| Formula | Space group | System | observed | Method | Result |
|---|---|---|---|---|---|
| tetragonal BCl | P4_2/nmc, #137 | 2 GPa | BCl (P42/nmc) at ambient pressure: a = 8.09, c = 5.45 Å (single crystal, single-crystal X-ray diffraction), density 1.724 g/cm³ (single crystal, X-ray density, single-crystal X-ray diffraction) | HSE06+D3 | cell parameter a 7.801 Å; c-axis length 5.158 Å; crystallographic density D_x 1.958 g/cm³; ⟨d_NN⟩ 1.690 Å; shortest center-to-vertex distance in the B coordination polyhedron 1.672 Å; first-shell B bond distance (max.) 1.707 Å |
| ScZrTaO6 | P42nm | +2.4% biaxial strain in the (001) plane | - | HSE | cell parameter a 4.907 Å; c-axis length 9.372 Å; crystallographic density D_x 6.081 g/cm³; ⟨d_NN⟩ 2.021 Å; shortest center-to-vertex distance in the Zr coordination polyhedron 2.086 Å; first-shell Zr bond distance (max.) 2.143 Å |
| monoclinic Na2AcLuSe4 | P2/m, #10 | - | - | HSE | cell parameter a 7.420 Å; b lattice parameter 4.280 Å; c-axis length 7.439 Å; crystallographic density D_x 5.698 g/cm³; ⟨d_NN⟩ 2.948 Å; interaxial angle β in the conventional cell 109.6 ° |
| Cu2HgSnS4 | I-42m | +2% uniaxial strain along [110] | unstrained Cu2HgSnS4 (I-42m): a = 5.58, c = 10.86 Å (single crystal, 296 K, single-crystal XRD); unstrained Cu2HgSnS4 (tetragonal, I-42m): density 5.56 g/cm³ (directly measured, not X-ray) | r²SCAN | cell parameter a 5.647 Å; c-axis length 10.78 Å; crystallographic density D_x 5.556 g/cm³; ⟨d_NN⟩ 2.363 Å; shortest center-to-vertex distance in the Cu coordination polyhedron 2.311 Å; first-shell Cu bond distance (max.) 2.319 Å |
| RbBa2O6At | R-3 | - | - | r²SCAN | cell parameter a 6.538 Å; c-axis length 14.96 Å; crystallographic density D_x 5.993 g/cm³; ⟨d_NN⟩ 2.204 Å |
| β-HfMo2O8 | C2/c | -1% biaxial strain in the (001) plane | HfMo2O8 (C2/c): a = 11.414, b = 7.91, c = 7.439 Å (powder X-ray diffraction, on the paper's own axes) | r²SCAN | cell parameter a 11.34 Å; c-axis length 7.446 Å; crystallographic density D_x 5.901 g/cm³; ⟨d_NN⟩ 1.824 Å; shortest center-to-vertex distance in the Hf coordination polyhedron 2.095 Å; first-shell Hf bond distance (max.) 2.266 Å |
| LiHg2AlSe4 | I-4 | - | - | r²SCAN | cell parameter a 5.906 Å; c-axis length 11.91 Å; crystallographic density D_x 6.003 g/cm³; ⟨d_NN⟩ 2.485 Å; shortest center-to-vertex distance in the Se coordination polyhedron 2.400 Å; first-shell Se bond distance (max.) 2.688 Å |
| pyrite-type SnO2 | Pa-3 | +0.5% uniaxial strain along [111] | unstrained SnO2 (cassiterite, P42/mnm): density 7.02 g/cm³ | HSE | cell parameter a 5.091 Å; crystallographic density D_x 7.588 g/cm³; ⟨d_NN⟩ 2.076 Å; shortest center-to-vertex distance in the Sn coordination polyhedron 2.075 Å; first-shell Sn bond distance (max.) 2.084 Å; mean lateral strain ε_lat -0.135 % |
| rhombohedral ordered AlAs0.2Sb0.8 | R3m, #160 | - | - | HSE | cell parameter a 4.295 Å; c-axis length 52.64 Å; crystallographic density D_x 4.128 g/cm³; ⟨d_NN⟩ 2.605 Å; shortest center-to-vertex distance in the As coordination polyhedron 2.471 Å; first-shell As bond distance (max.) 2.580 Å |
| orthorhombic YSO | Cmce, #64 | - | - | r²SCAN | cell parameter a 12.41 Å; b lattice parameter 5.668 Å; c-axis length 5.659 Å; crystallographic density D_x 4.569 g/cm³; ⟨d_NN⟩ 2.189 Å |
| monoclinic In2ZrF6 | C2/m, #12 | +1% axial strain in the [100] direction | - | r²SCAN | cell parameter a 6.941 Å; b lattice parameter 7.647 Å; ⟨d_NN⟩ 2.128 Å; shortest center-to-vertex distance in the In coordination polyhedron 2.515 Å; first-shell In bond distance (max.) 2.572 Å |
| monoclinic V3GaO8 | Cm, #8 | -2.4% axial strain in the [010] direction | - | r²SCAN | cell parameter a 12.07 Å; b lattice parameter 3.581 Å; c-axis length 6.469 Å; crystallographic density D_x 4.359 g/cm³; ⟨d_NN⟩ 1.772 Å; shortest center-to-vertex distance in the O coordination polyhedron 1.653 Å |